Computed values

MgSnN2 (space group R3m), C substituting for N (next to 3 Mg and 1 Sn), 1 in 14 by DFT (r2SCAN) → net spin moment of the cell 1.074 μB, largest spin moment on one atom 0.412 μB
NbMo, (100) thin film, thickness ≈ 8 Å, W substituted for the outermost Mo by DFT (PBE) → work function 3.8 eV
ScSbSe2Te (space group R3m), sheet, 2 layers by PBE+D3(BJ) (remark: doubtful) → work function 6.1 eV
Sn<sub>8</sub>Ge<sub>4</sub>Pb<sub>3</sub>Si (space group P3m1) by r2SCAN+rVV10 → density of states within about 0.4 eV of the Fermi level 0.181 states/eV per atom
ordered ZnS<sub>0.8</sub>Se<sub>0.2</sub> (space group R3m) by rVV10 (remark: doubtful: it includes the strain energy of another functional's geometry) → formation energy -0.9 eV/atom
ordered In<sub>0.25</sub>Ga<sub>0.75</sub>N (space group P3m1) by DFT (r2SCAN) → theoretical widest gap near the Fermi level 1.100 eV, theoretical gap between filled and empty levels 1.100 eV [measured: In0.25Ga0.75N (alloy, wurtzite, P63mc): band gap 2.71 eV (film, spectroscopic ellipsometry)]
Ga2AlN2Sb (space group Cm) by MACE-MPA-0 (machine-learned potential) → formation energy -0.3 eV/atom
PdNi (001) surface (space group C2/m), d<sub>slab</sub> = 13.0 Å by DFT (PBEsol) → mean distance to the nearest neighbour 2.502 Å, distance between the film's outermost nuclei 11.50 Å, shortest distance between two atoms 2.453 Å
CrOCl (space group Pmmn) by rev-vdW-DF2 → lattice constant a 3.188 Å, lattice constant b 3.852 Å, lattice constant c 7.700 Å, density 3.634 g/cm³, mean distance to the nearest neighbour 2.090 Å, mean spacing of the layers 7.700 Å [measured: a = 3.179 Å (on the paper's own axes), density 3.5 g/cm³]
bcc Ta (110) surface, d<sub>slab</sub> = 7.0 Å by RPBE → theoretical band gap 0.0 eV [measured: bulk Ta (Im-3m): band gap 0 eV (a metal, no gap)]
BiSeCl (001) surface (space group Pnma), d<sub>slab</sub> = 15.0 Å by AM05 → ionization potential 5.8 eV
Cs<sub>2</sub>AgSbI<sub>6</sub> (space group P4/mmm) by DFT (PBEsol) → formation energy -1.0 eV/atom
PbZnS<sub>2</sub> (space group R3m) by DFT (r2SCAN) → formation energy -0.7 eV/atom
Ge2SSe (space group P21/m), sheet, 1 layer by rev-vdW-DF2 → cleavage energy 0.5 J/m2
LiZnPTe3Se (space group P1) by rev-vdW-DF2 (remark: doubtful: the cell and its end members may not have kept one structure) → energy of mixing from LiZnPTe4 and LiZnPSe4 in the I-4 structure 1.075 meV/atom
Ni2GaSb (space group Pmn21) by DFT (PBEsol) → volume 15 Å³/atom